{"formula": "ZnO", "sg": "Pbca", "case": "neutral Zn vacancy, 32-atom cell, Zn-rich", "xc": "PBEsol", "formation energy [eV]": 5.34}
{"formula": "Zr₂ZnSi", "sg": "Amm2, orthorhombic", "case": "V_Si (q = 0) center, 28-atom host supercell", "xc": "HSE06", "DOS within ~0.4 eV of EF [states/eV per atom]": 0.556}
{"formula": "Ni₈AgCu₃Sn₄", "sg": "P4/mmm, tetragonal", "case": "Sb_Sn center (next to 4 Ag, 2 Cu and 8 Ni), substituted fraction x = 1/8", "xc": "N12", "remark": "doubtful: it includes the strain energy of another functional's geometry", "energy of substitution [eV]": 0.07}
{"formula": "Zr₂S₃", "sg": "P3̄1c, trigonal", "case": "Sᵢ (q = 0) center, 40-atom host supercell", "xc": "r2SCAN", "maximum host-atom displacement [angstrom]": 0.634}
{"formula": "Cu2SnSiF12", "sg": "P-1", "xc": "r2SCAN", "mean atomic volume [Å³/atom]": 11.9}
{"formula": "Ni₂In₃", "sg": "P3̄m1, trigonal", "case": "(112̄0) face, t_film = 4.4 Å", "xc": "PBEsol", "remark": "doubtful", "DOS within ~0.2 eV of EF [states/eV per atom]": 0.604}
{"formula": "TaV₃Ga₂C₂", "sg": "P3m1, trigonal", "case": "(112̄0) face, t_film = 7.4 Å", "xc": "BLYP", "work function φ [eV]": 3.17}
{"formula": "La₄Ag₃Au", "sg": "P4/mmm, tetragonal", "xc": "PBEsol", "DOS within ~0.4 eV of EF [states/eV per atom]": 1.032}
{"formula": "Co2N", "sg": "Pnnm", "xc": "PET-OMat-S (machine-learned potential)", "mean atomic volume [Å³/atom]": 9.1, "lab value": "volume 9.52 Å³/atom (diffraction)"}
{"formula": "Ca₂Pd₄InSb₃", "sg": "P4̄m2, tetragonal", "case": "In_Sb (q = 0) center (4-fold site), relative to the pure elements, supercell of 30 atoms", "xc": "BEEF-vdW", "remark": "doubtful: it includes the strain energy of another functional's geometry", "formation energy [eV]": 0.01}
{"formula": "Ta5WTiC7", "sg": "R3m", "case": "Nb substituting for Ta (site 5 of 5), 20% Nb", "xc": "r2SCAN", "lattice parameter a [angstrom]": 3.137, "length of lattice vector c [angstrom]": 53.68, "average distance from the dopant site to its 6 nearest neighbors [angstrom]": 2.241, "relative change in mean atomic volume [%]": 0.195}
{"formula": "PdNiIn3", "sg": "P-3m1", "case": "(10-10) surface, 3.8 Å film", "xc": "HSE06", "remark": "doubtful", "DOS within ~0.2 eV of EF [states/eV per atom]": 0.571}